formula, symmetry, case, lab value, method, calculated E_gap [eV]
VNiCu, "Imm2, no. 44", under uniaxial strain of -1.5% in the [001] direction, -, DFT (PBEsol), 0.0
ZrTi3Si8, "C222, no. 21", -, -, WC, 0.0
magnesium telluride (MgTe), "P63mc, no. 186", under 3 GPa, MgTe (phase not stated) at ambient pressure: band gap = 3.49 eV, HSE06@PBE, 3.5
BiSbTe3, -, sheet, -, HSE03, 1.0
NbTi2MoN4, "P4/mmm, no. 123", -, -, DFT (PBEsol), 0.0
WMoSe4, "Pmma, no. 51", "(100) biaxial strain, ε = +1%", "Mo0.5W0.5Se2 (monolayer, P63/mmc): optical gap = 1.63 eV (monolayer, 12 K, photoluminescence)", vdW-DF-cx, 0.7
SnTiNb2S8, "P3m1, no. 156", -, -, PBE+D3(BJ), 0.0
BaLa3Sb3S, P-6m2, at 6 GPa, -, HSE06 hybrid DFT, 0.7
Mn2SSe, "C222, no. 21", -, -, DFT (PBE), 1.2
TaNb2Ru9, P4/mmm, -, -, DFT (PBEsol), 0.0
zinc-blende GaN, F-43m, -, "band gap = 3.23 eV (cubic, 300 K)", HSE06 hybrid DFT, 2.8
Y2Sc3InN6, "P3m1, no. 156", in the Y2Sc3GaN6 lattice, -, DFT (PBEsol), 0.3
InGaAlSb3, P3m1, +0.5% biaxial strain in the (0001) plane, -, DFT-LDA, 0.0
Cu3Au-type TiZn3, -, -, -, LAK, 0.0
Al2PAs, "P3m1, no. 156", "(11-20) biaxial strain, ε∥ = -4.5%, ε⊥ = 0", -, HSE06@PBE, 1.7
hafnium silicate (HfSiO4), "C2/m, no. 12", -, HfSiO4 (amorphous): band gap = 6.0 eV, HSE06@PBE, 6.8